TiCo4Ga3 (I4/mmm, #139); r2SCAN; net spin moment: 0.00 Bohr magnetons per atom
AlTa3N4 (Pm-3m); r2SCAN; net spin moment: 0.00 Bohr magnetons per atom
MgCd2Se3 (Cmc21, #36); HSE06; net spin moment: 0.00 Bohr magnetons per atom
FeB (iron monoboride) (Cmcm, #63); r2SCAN; net spin moment: 0.96 Bohr magnetons per atom; vs observed: FeB (Pnma): net moment = 0.55 μB/atom (from magnetic isotherms, on a polycrystal)
CaPtTeO6 (P312, #149); r2SCAN; net spin moment: 0.00 Bohr magnetons per atom
Ba2CrNbO6 (P63/mmc, #194); r2SCAN+U; net spin moment: 0.00 Bohr magnetons per atom
Tl4Pb4Sn (I4/mmm); r2SCAN+rVV10; net spin moment: 0.00 Bohr magnetons per atom
Tl2CdSnS4 (I-42m, #121); r2SCAN+rVV10; net spin moment: 0.00 Bohr magnetons per atom
Ca3Al4O9 (Cmm2); HSE06; net spin moment: 0.00 Bohr magnetons per atom
Ra4ZrO6 (R-3c, #167); r2SCAN; net spin moment: 0.00 Bohr magnetons per atom
Mn3Fe3Ga2 (P-6m2); r2SCAN; net spin moment: 2.31 Bohr magnetons per atom
InSbSe3 (Pnma, #62); HSE06+D3; net spin moment: 0.00 Bohr magnetons per atom
SrNiPdBi2 (P4/nmm, #129); r2SCAN+rVV10; net spin moment: 0.00 Bohr magnetons per atom
Sc2Zr5O13 (P1, #1); r2SCAN; net spin moment: 0.00 Bohr magnetons per atom
BiTeSe3 (P21/m, #11); r2SCAN+rVV10; net spin moment: 0.00 Bohr magnetons per atom
Zn2MoO4(SO3) (P21, #4); HSE06; net spin moment: 0.00 Bohr magnetons per atom
LaFeSi (P4/nmm, #129); r2SCAN+rVV10; net spin moment: 0.00 Bohr magnetons per atom
rock-salt niobium nitride; r2SCAN; net spin moment: 0.00 Bohr magnetons per atom
Y2Zn3 (Cmcm, #63); PBEsol; net spin moment: 0.00 Bohr magnetons per atom
LaMgBi2 (P4/nmm, #129); PBEsol; net spin moment: 0.00 Bohr magnetons per atom
Hf2ZrN (C2221, #20); r2SCAN; net spin moment: 0.00 Bohr magnetons per atom
rhombohedral YOF (R-3m); r2SCAN+rVV10; net spin moment: 0.00 Bohr magnetons per atom
Co(C6H6O2N4S)2(NO3)2 (P-1); r2SCAN (remark: the magnetic order is undecided); net spin moment: 0.06 Bohr magnetons per atom
AgAlSnS4 (I-4); r2SCANh; net spin moment: 0.00 Bohr magnetons per atom